## Sn₂Co₃Mn₃ (space group Amm2, no. 38), biaxial ε∥ = -3%, (001) plane
r²SCAN results
magnetic moment per atom: 1.99 μB/atom

## cubic HfO₂ (space group Fm3̄m, no. 225)
r²SCAN results
calculated Eg: 4.36 eV
experiment: HfO2 (phase not stated): band gap = 5.78 eV

## Hg₂Cd₃Se₅ (space group I4̄m2, no. 119), biaxial ε∥ = -2.4%, (110) plane
GGA-PBEsol results
E(ε) − E(0): 4.535 meV atom⁻¹
mean in-plane stress σ∥ (positive = tensile): -1.032 GPa

## SiO2 (space group Fd-3m), +3.6% uniaxial strain along [001]
GGA-PBEsol results
V/N: 17.2 Å³ per atom
experiment: unstrained SiO2 (Fd-3m): volume = 15.04 Å³/atom (diffraction)